Simulation summary

Compound & Symmetry & System & lab value & Method & Remark & Result \\
\hline
langasite-type Sr$_3$Fe$_3$Si$_2$NbO$_{14}$ & - & parallel spin configuration & Sr3Fe3Si2NbO14 (P321): ordered moment = 3.87 μB (for Fe, 1.8 K, neutron powder diffraction) & DFT (PBEsol) & doubtful: differences from other cells or methods may come from unequal k-meshes, smearings or other settings & largest spin moment on one atom 3.549 μB \\
monoclinic yttrium disilicate & P2$_1$/m, monoclinic & +1% (010) biaxial strain & - & HSE06 hybrid DFT & - & computed band gap 7.0 eV \\
tetragonal lead metastannate & I4/mcm, tetragonal & -0.75% (001) biaxial strain & - & DFT (PBEsol) & - & energy relative to the unstrained cell 1.293 meV/atom; mean in-plane stress, positive in tension -1.913 GPa \\
monoclinic Al$_8$Pt$_4$IrCo & C2/m, monoclinic & - & - & DFT (PBEsol) & - & volume 15 Å³/atom \\
rhombohedral InBiTeSe & R3m, rhombohedral & - & - & SevenNet-0 (machine-learned potential) & doubtful: it relaxed to a cell whose proportions differ from the given one's by over 8% & lowest optical phonon at the zone centre (negative if imaginary) 38.52 cm⁻¹ \\
Cd4Zn4Se7Te & P3m1 & - & - & HSE06 hybrid DFT & - & computed smallest direct gap 0.763 eV \\
Ba3Mg3In2Ga & P-62m & - & - & SOGGA & - & formation energy -0.3 eV/atom \\
tetragonal carbon dioxide & P4$_2$/mnm, tetragonal & under an applied pressure of 1.5 GPa & - & HSE06+D3 & doubtful: two programs disagree under rVV10 & hole mass (harmonic mean over directions) 2.658 m_e \\
hexagonal GaMn$_4$C$_2$As & P$\bar{6}$m2, hexagonal & - & - & SCAN & - & volume 11 Å³/atom \\
SnGe3SSe3 & I4mm & - & - & HSE06 hybrid DFT & - & computed band gap 0.5 eV \\
monoclinic W$_2$Ta$_5$ & C2/m, monoclinic & under biaxial strain of -1.5% in the (001) plane, other dimensions fixed & - & SG4 & - & density of states within about 0.2 eV of the Fermi level 0.892 states/eV per atom \\
orthorhombic Sn$_2$CuAuPd$_4$ & Pmmm, orthorhombic & -3% (001) biaxial strain & - & r2SCAN meta-GGA & - & lowest optical phonon at the zone centre (negative if imaginary) 47.79 cm⁻¹ \\